DFT results

BaV2WO6 in Amm2, No. 38, (211)-oriented surface by r2SCAN meta-GGA (remark: may be polar) -> surface energy 1.39 J/m²
gallium vanadate in Cmcm, No. 63, (110)-oriented surface, on: cation by r2SCAN+U (remark: with the NH3 split) -> adsorption energy of NH3 on a metal or metalloid ion -2.19 eV
B2C3N6 in R-3c, No. 167, (0001)-oriented surface by r2SCAN meta-GGA -> surface energy 0.02 J/m²
Ca2CrN3 in C2/c, No. 15 by r2SCAN meta-GGA -> volume 13.6 Å³ per atom [lab value: Ca2CrN3 (P-1): volume = 13.78 Å³/atom (173 K, diffraction)]
TlCu2SiSe4 in I-42m, No. 121 by r2SCAN+rVV10 -> bulk modulus 49 GPa
BaSi2S5 in I-42d, No. 122, Ag on the Ba site by the study of a defect (r2SCAN, against HSE06's band edges) -> defect's formation energy in mid-gap, under the growth that favours it 0.41 eV
Li2SiN2 in I-42d, No. 122 by r2SCAN meta-GGA -> volume 9.2 Å³ per atom
CsTa2WTeSe3S2 in P1 by r2SCAN meta-GGA -> shear modulus 19 GPa, Young's modulus 47 GPa
HfMoN3 in Cmcm, No. 63, (001)-oriented surface by r2SCAN meta-GGA -> surface energy 1.27 J/m²
calcium fluoride phosphate in P6_3/m, No. 176 by r2SCAN meta-GGA -> formation energy -3.26 eV per atom [lab value: formation enthalpy = -13744 kJ/mol for Ca10(PO4)6F2, or -3.3916 eV/atom (apatite, 298.15 K)]
BeTeO4 in I-4, No. 82, spin polarisation off by r2SCAN meta-GGA -> formation energy -1.48 eV per atom
Cs2RbMg2Cl7 in I4/mmm by r2SCAN+rVV10 -> bulk modulus 29 GPa